Formula & Space group & System & expt. & Theory & Result \\
\hline
rhombohedral ordered Sn0.1875Si0.3125Ge0.5 & R3m & - & - & DFT (r2SCAN) & a-axis length 4.072 Å; lattice parameter c 80.12 Å; ρ 4.667 g/cc; average nearest-neighbor distance ⟨dNN⟩ 2.439 Å \\
In5PAs3Sb & R3m & - & - & DFT (r2SCAN) & a-axis length 4.354 Å; lattice parameter c 53.42 Å; ρ 5.405 g/cc; average nearest-neighbor distance ⟨dNN⟩ 2.638 Å \\
tetragonal TiNbO4 & I-4m2 & [001] axis strained uniaxially by +2% & - & DFT-PBEsol & a-axis length 3.880 Å; lattice parameter c 9.759 Å; ρ 4.629 g/cc; average nearest-neighbor distance ⟨dNN⟩ 1.984 Å; shortest Ti–X distance (X in the first shell) 1.984 Å; maximum distance from Ti to its first-shell neighbors 2.022 Å \\
orthorhombic ScNiAl2 & Cmcm & - & - & DFT (r2SCAN) & a-axis length 3.985 Å; lattice constant b 9.515 Å; lattice parameter c 6.657 Å; ρ 4.148 g/cc; average nearest-neighbor distance ⟨dNN⟩ 2.467 Å \\
monoclinic ordered In0.5Al1.5NAs & Cm & - & - & DFT (r2SCAN) & a-axis length 13.38 Å; lattice constant b 3.566 Å; lattice parameter c 6.350 Å; ρ 4.613 g/cc; average nearest-neighbor distance ⟨dNN⟩ 2.126 Å; conventional-cell β 117.4 deg \\
BaCaMo4O8 & Amm2 & +3.6% uniaxial strain along [001] & - & DFT (r2SCAN) & a-axis length 10.06 Å; lattice constant b 3.344 Å; lattice parameter c 10.03 Å; ρ 6.785 g/cc; average nearest-neighbor distance ⟨dNN⟩ 2.121 Å; shortest Ca–X distance (X in the first shell) 2.388 Å \\
ruthenium metal & - & [1-100] axis strained uniaxially by -1% & unstrained Ru (hcp, P63/mmc): a = 2.7, c = 4.28 Å (298 K), density 12.41 g/cm³ (298 K, uncertain) & DFT (r2SCAN) & a-axis length 2.683 Å; lattice parameter c 4.278 Å; ρ 12.51 g/cc; average nearest-neighbor distance ⟨dNN⟩ 2.641 Å; shortest Ru–X distance (X in the first shell) 2.641 Å; maximum distance from Ru to its first-shell neighbors 2.708 Å \\
trigonal CsK2ScP2O8 & P-3m1 & - & a = 5.484, c = 7.916 Å (293 K, diffraction) & hybrid DFT (HSE06) & a-axis length 5.501 Å; lattice parameter c 7.981 Å; ρ 3.541 g/cc; average nearest-neighbor distance ⟨dNN⟩ 1.870 Å \\
hexagonal Zr3Ti3Ge2As & P-62m & - & - & DFT (r2SCAN) & a-axis length 7.041 Å; lattice parameter c 3.762 Å; ρ 6.553 g/cc; average nearest-neighbor distance ⟨dNN⟩ 2.690 Å; shortest Ge–X distance (X in the first shell) 2.699 Å; maximum distance from Ge to its first-shell neighbors 2.849 Å \\
tetragonal LaYAuZn & P4mm & - & - & DFT (r2SCAN) & a-axis length 3.660 Å; lattice parameter c 7.347 Å; ρ 8.268 g/cc; average nearest-neighbor distance ⟨dNN⟩ 3.108 Å \\
tetragonal NaLi2AgI4 & I-42m & [110] axis strained uniaxially by -4.5% & - & DFT (r2SCAN) & a-axis length 6.485 Å; lattice parameter c 13.61 Å; ρ 3.789 g/cc; average nearest-neighbor distance ⟨dNN⟩ 2.817 Å; shortest Na–X distance (X in the first shell) 3.023 Å; maximum distance from Na to its first-shell neighbors 3.025 Å \\
orthorhombic calcium peroxide & Immm & (100) biaxial strain, ε = -1.5% & unstrained CaO2 (I4/mmm): density 3.23 g/cm³ & DFT (r2SCAN) & a-axis length 4.063 Å; lattice constant b 4.123 Å; lattice parameter c 4.512 Å; ρ 3.167 g/cc; average nearest-neighbor distance ⟨dNN⟩ 1.795 Å; shortest O–X distance (X in the first shell) 1.503 Å \\